Computed values

Formula & Space group & Case & Functional & Result \\
\hline
SrBeF$_{4}$ & No. 141 & - & a hybrid's calculation of manganese's light (HSE06 ΔSCF on r2SCAN+U's structure, scaled to measurement) & emission energy E$_{em}$ of Mn²⁺ 2.64 eV \\
Mg$_{3}$CdTeSe$_{3}$ & No. 8 & - & r2SCAN+rVV10 & calculated bandgap energy 2.41 eV \\
HfTa$_{3}$Ni$_{2}$(001) surface & No. 42 & non-spin-polarized & r2SCAN meta-GGA & specific surface energy 2.69 J/m^2 \\
Ag$_{2}$ZnSiSe$_{4}$ & No. 7 & - & r2SCAN+rVV10 & shear modulus of elasticity 16 GPa; Young's modulus 45 GPa \\